{"formula": "Ag2B2MnO6", "sg": "No. 148", "xc": "PBEsol+DMFT", "largest long-lived d-shell local moment in the paramagnetic state [μ_B]": 2.980, "maximum instantaneous local moment of a d shell [μ_B]": 3.160}
{"formula": "MgRhCo2C", "sg": "No. 47", "case": "Li_Mg defect, 1/6 substitution", "xc": "DFT (PBEsol)", "energy of substitution [eV]": 0.79}
{"formula": "MnCo4Pd", "sg": "No. 10", "case": "(110) surface, slab thickness = 6.6 Å", "xc": "DFT (PBEsol)", "magnetic moment per atom [μB/atom]": 1.83}
{"formula": "Sc3Rh2Al", "sg": "No. 123", "case": "neutral Rh_Sc defect (next to 4 Al, 4 Rh and 6 Sc), 24-atom host supercell, chemical potentials taken from the elemental phases", "xc": "DFT (r2SCAN)", "E_form [eV]": 0.56}
{"formula": "Ga5N2P2As", "sg": "No. 44", "xc": "DFT (PBEsol)", "Voigt–Reuss–Hill shear modulus [GPa]": 59.71, "polycrystalline Young's modulus (Hill) [GPa]": 151.2, "νH": 0.266, "empirically predicted hardness HV [GPa]": 9.017, "polycrystalline longitudinal elastic wave velocity vl [km s⁻¹]": 6.033}
{"formula": "Sr2CaI6", "sg": "C2/m", "case": "sheet, 1 layer", "xc": "r2SCAN+D3(BJ)", "CBM depth below vacuum [eV]": 2.56}
{"formula": "YIrPtSi2", "sg": "No. 129", "case": "neutral V_Si defect (5-fold site), cell size N_atoms = 40", "xc": "DFT (r2SCAN)", "D(E) averaged from about 0.4 eV below to about 0.4 eV above EF [states/eV per atom]": 0.325}
{"formula": "SnPo", "sg": "F-43m", "case": "(110) surface, 5.1 Å film", "xc": "DFT (r2SCAN)", "calculated bandgap [eV]": 1.12}
{"formula": "Na2CoSe2", "sg": "No. 72", "case": "Li_Co defect, 1/6 substitution", "xc": "PBEsol+DMFT", "remark": "not the ground state", "largest long-lived d-shell local moment in the paramagnetic state [μ_B]": 1.980, "maximum instantaneous local moment of a d shell [μ_B]": 2.162}
{"formula": "Ta4TiPt3", "sg": "No. 65", "xc": "DFT (PBEsol)", "D(E) averaged from about 0.4 eV below to about 0.4 eV above EF [states/eV per atom]": 0.785, "ΔH_mix relative to Ta5Pt3 (Cmmm) and Ti5Pt3 (Cmmm) [meV atom⁻¹]": -0.193}
{"formula": "3C-SiC", "case": "Nb_Si defect, 1/27 substitution", "xc": "BLYP", "remark": "doubtful", "M_tot per cell [μ_B]": 0.408, "largest local spin magnetic moment μ_spin [μ_B]": 0.094}
{"formula": "BaIn4Sb2", "sg": "C2/m", "case": "(010) surface, 12.7 Å film", "xc": "HISS", "remark": "doubtful: it includes the strain energy of another functional's geometry", "surface energy [J m-2]": 0.38}
{"formula": "Pd2TeSe6", "sg": "P-31m", "case": "(11-20) surface, 10.1 Å film", "xc": "hybrid DFT (HSE06)", "CBM depth below vacuum [eV]": 4.77}
{"formula": "CaSnAs2O8", "sg": "No. 12", "case": "neutral V_Ca defect, 48-atom host supercell, chemical potentials taken from the elemental phases", "xc": "hybrid DFT (HSE06)", "E_form [eV]": 11.36}
{"formula": "CsInBr3", "sg": "No. 225", "case": "(110) surface, slab thickness = 12.1 Å", "xc": "HISS", "ionization potential [eV]": 5.98}
{"formula": "V2W3N5", "sg": "No. 8", "case": "Sb_W defect (site 2 of 3), 1/9 substitution", "xc": "DFT (r2SCAN)", "D(E) averaged from about 0.4 eV below to about 0.4 eV above EF [states/eV per atom]": 0.235}
{"formula": "In5As2Sb3", "sg": "No. 166", "case": "(11-20) surface, slab thickness = 8.2 Å", "xc": "HISS", "remark": "doubtful: it includes the strain energy of another functional's geometry", "surface energy [J m-2]": 0.36}
{"formula": "Mn2IrCo2PtAl2", "sg": "No. 115", "xc": "DFT (PBEsol)", "D(E) averaged from about 0.4 eV below to about 0.4 eV above EF [states/eV per atom]": 0.408, "spin polarisation near the Fermi level [%]": 71.55, "largest local spin magnetic moment μ_spin [μ_B]": 3.174}
{"formula": "VWIr2", "sg": "P4/mmm", "case": "neutral Ir-on-V antisite, 32-atom cell, from the pure elements", "xc": "optB88-vdW", "remark": "doubtful: it includes the strain energy of another functional's geometry", "E_form [eV]": 0.35}
{"formula": "BaAuSn", "case": "film, in (11-20) orientation,, slab thickness of about 12 Å", "xc": "hybrid DFT (HSE06)", "vacuum work function [eV]": 3.57}
{"formula": "AgCu2AsS4", "sg": "Pmn21", "xc": "DFT (PBEsol)", "remark": "doubtful: the gap is so narrow that the bands may be crossed or inverted", "calculated bandgap [eV]": 0.11}
{"formula": "CaMg5AlGa", "sg": "C2/c", "xc": "hybrid DFT (HSE06)", "remark": "doubtful: the cell and its end members may not have kept one structure", "ΔH_mix relative to CaMg5Ga2 (Immm) and CaMg5Al2 (Immm) [meV atom⁻¹]": 7.571}
{"formula": "Hf2GeSb", "sg": "No. 160", "xc": "r2SCAN+SOC", "D(E) averaged from about 0.4 eV below to about 0.4 eV above EF [states/eV per atom]": 0.473}
{"formula": "Ta2NbC3", "sg": "No. 164", "case": "(10-10) surface, slab thickness = 8.2 Å", "xc": "PBEsol+DMFT", "largest long-lived d-shell local moment in the paramagnetic state [μ_B]": 0.069, "maximum instantaneous local moment of a d shell [μ_B]": 1.658, "quasiparticle mass renormalisation": 1.011}
{"formula": "AgCuHgSiS4", "sg": "No. 82", "case": "Sb_S defect, 1/16 substitution", "xc": "DFT (PBEsol)", "remark": "doubtful", "M_tot per cell [μ_B]": 0.333, "largest local spin magnetic moment μ_spin [μ_B]": 0.057}
{"formula": "Cs4K4Te3Se", "sg": "No. 107", "xc": "DFT (r2SCAN)", "Voigt–Reuss–Hill shear modulus [GPa]": 5.49, "polycrystalline Young's modulus (Hill) [GPa]": 14.50, "ΔH_mix relative to CsKSe (P4/nmm) and CsKTe (P4/nmm) [meV atom⁻¹]": 5.863, "νH": 0.322, "polycrystalline longitudinal elastic wave velocity vl [km s⁻¹]": 2.455, "transverse sound velocity vt of the polycrystalline aggregate [km s⁻¹]": 1.259}
{"formula": "cubic Laves phase PuPt2", "case": "W_Pu defect, 1/8 substitution", "xc": "DFT (PBEsol)", "D(E) averaged from about 0.4 eV below to about 0.4 eV above EF [states/eV per atom]": 2.105, "spin polarisation near the Fermi level [%]": 72.21, "M_tot per cell [μ_B]": 35.56, "largest local spin magnetic moment μ_spin [μ_B]": 4.923}
{"formula": "In2S3", "sg": "R-3c", "xc": "MACE-MPA-0 (machine-learned potential)", "volume [Å³/atom]": 22.6, "lab value": "volume 21.83 Å³/atom (diffraction)"}
{"formula": "Mo3VS7Te", "sg": "No. 6", "xc": "SG4", "D(E) averaged from about 0.4 eV below to about 0.4 eV above EF [states/eV per atom]": 0.382}
{"formula": "Ba2Ag4BiAs3", "sg": "No. 115", "case": "neutral Ag_As defect (4-fold site), cell size N_atoms = 30", "xc": "r2SCAN+SOC", "D(E) averaged from about 0.4 eV below to about 0.4 eV above EF [states/eV per atom]": 0.264}
{"formula": "CaMnIn4Se8", "sg": "No. 160", "case": "As_Se defect (next to 4 In), 1/16 substitution", "xc": "hybrid DFT (HSE06)", "D(E) averaged from about 0.4 eV below to about 0.4 eV above EF [states/eV per atom]": 0.184, "spin polarisation near the Fermi level [%]": 75.01, "M_tot per cell [μ_B]": 9, "largest local spin magnetic moment μ_spin [μ_B]": 4.513}
{"formula": "Ta4Ir", "sg": "I4/m", "case": "(100) surface, 3.6 Å film", "xc": "DFT (r2SCAN)", "surface energy [J m-2]": 2.80}